In experiments on undoped Ba3In2O6 (tetragonal, I4/mmm), the band gap is 2.8 eV (powder). Within PBE0, Tl substituting for In in Ba3In2O6 (I4/mmm) (1 in 6) is found to have a calculated largest eigenvalue gap in the neighborhood of the Fermi level of 2.275 eV and a calculated HOMO-LUMO gap of 2.275 eV.